Computed values

At the rev-vdW-DF2 level, Ge2BiSc3Te8 in Pm, No. 6 (+1.5% uniaxial deformation along [010]) shows an atomic volume of 30.2 Å³/atom.
At the HSE12s level, Ta6V2Au in Immm, No. 71 shows an atomic volume of 16.9 Å³/atom.
At the DFT (r2SCAN) level, YCo in Cmcm, No. 63 shows an atomic volume of 20.0 Å³/atom.
At the SevenNet-l3i5 (machine-learned potential) level, wurtzite-stannite Cu2HgGeS4 in Pmn2_1, No. 31 (at a pressure of 8 GPa) shows an atomic volume of 18.6 Å³/atom. Experimentally, Cu2HgGeS4 (I-42m) at ambient pressure has a volume of 19.84 Å³/atom (diffraction).
According to DFT (r2SCAN), La2Cu2O5 in Pbam, No. 55 ((001) in-plane biaxial strain of -2.4%) has an atomic volume of 12.0 Å³/atom. When unstrained La2Cu2O5 (Pbam) is measured, the volume is 12.53 Å³/atom (diffraction).
According to r2SCAN+D3(BJ), Sn3S4Te2 in P3m1 (-1% biaxial strain in the (0001) plane) has an atomic volume of 25.7 Å³/atom.
At the Stillinger-Weber (force field) level, Cd3Zn3S2Se4 in Cm shows an atomic volume of 24.2 Å³/atom.
According to PET-OMat-S (machine-learned potential), fcc copper has an atomic volume of 11.8 Å³/atom. In the lab, Cu (Fm-3m) shows a volume of 11.79 Å³/atom (293 K, diffraction).
According to DFT (r2SCAN), Ca3In2O6 in I4/mmm, No. 139 (at a pressure of 6 GPa) has an atomic volume of 13.9 Å³/atom.
At the r2SCAN+D3(BJ) level, Ti4PtSe10 in P-3m1, No. 164 shows an atomic volume of 21.9 Å³/atom.
At the rVV10 level, C3H20N4S10 in Fmm2, No. 42 shows an atomic volume of 13.7 Å³/atom.
At the DFT (r2SCAN) level, Hg5STe4 in Imm2, No. 44 ((010) in-plane biaxial strain of +2%) shows an atomic volume of 34.3 Å³/atom.
At the EAM (force field) level, Ta2Co3Ag2 in R3m shows an atomic volume of 14.7 Å³/atom.
According to DFT (PBEsol), C54 titanium digermanide in Fddd, No. 70 ((010) in-plane biaxial strain of -0.5%) has an atomic volume of 15.4 Å³/atom. In experiments on unstrained TiGe2 (Fddd), the volume is 15.97 Å³/atom (diffraction).
At the rev-vdW-DF2 level, β-gallium(II) sulfide in P6_3/mmc, No. 194 (at a pressure of 2 GPa) shows an atomic volume of 20.5 Å³/atom. When GaS (P63/mmc) at ambient pressure is measured, the volume is 21.57 Å³/atom (diffraction).
According to MACE-MPA-0 (machine-learned potential), HgCd2S2Se in I4mm, No. 107 has an atomic volume of 22.2 Å³/atom.